DFT results

Ni2PtMn3Sb3 (space group P3m1) (-3% biaxial strain in the (0001) plane) was studied in PBE, where its net magnetization equals 1.33 μB/atom.
wurtzite ZnS (space group P63mc) was studied in SevenNet-0 (machine-learned potential), where its volume per atom equals 20.3 Å³/atom. As measured, ZnS (P63mc) has a volume of 19.81 Å³/atom (diffraction).
Within MACE-MPA-0 (machine-learned potential), Ba2GaTaO6 (space group P4/mmm) is found to have a bulk modulus B of 141 GPa.
ordered Sn0.2Si0.3Ge0.5 (space group I-4m2) was studied in SCAN, where its formation enthalpy equals 0.09 eV per atom.